{"compound": "Sc2Ir5AlB2", "space_group": "P4/mbm, no. 127", "method": "r2SCAN", "cell volume per atom [Å³/atom]": 13}
{"compound": "La2ScP2", "space_group": "P4/nmm", "method": "r2SCAN", "cell volume per atom [Å³/atom]": 26}
{"compound": "U5N4S", "space_group": "R-3m, no. 166", "method": "r2SCAN", "cell volume per atom [Å³/atom]": 16}
{"compound": "Th3Sc", "space_group": "Pm-3m", "method": "r2SCAN", "cell volume per atom [Å³/atom]": 31}
{"compound": "Si2NH7", "space_group": "P2_1, no. 4", "method": "r²SCAN+D4", "cell volume per atom [Å³/atom]": 11}
{"compound": "Li3Ni3MnO8", "space_group": "C2/m, no. 12", "method": "r2SCAN", "cell volume per atom [Å³/atom]": 9}
{"compound": "potassium hexafluorovanadate(V)", "space_group": "R-3m, no. 166", "method": "PBE", "cell volume per atom [Å³/atom]": 16}
{"compound": "Eu(PF6)F", "space_group": "R3, no. 146", "method": "r²SCAN+rVV10", "cell volume per atom [Å³/atom]": 12}
{"compound": "beta-sodium metagallate", "experimental value": "volume 13.12 Å³/atom (diffraction)", "method": "r²SCANh", "cell volume per atom [Å³/atom]": 13}
{"compound": "Y3Cu2Al7", "space_group": "R-3m, no. 166", "method": "r2SCAN", "cell volume per atom [Å³/atom]": 18}
{"compound": "Na3Cd2Bi3", "space_group": "Cmcm, no. 63", "method": "LDA", "cell volume per atom [Å³/atom]": 28}
{"compound": "Tl2(OH)Cl", "space_group": "P21/m", "method": "r²SCAN+rVV10", "cell volume per atom [Å³/atom]": 21}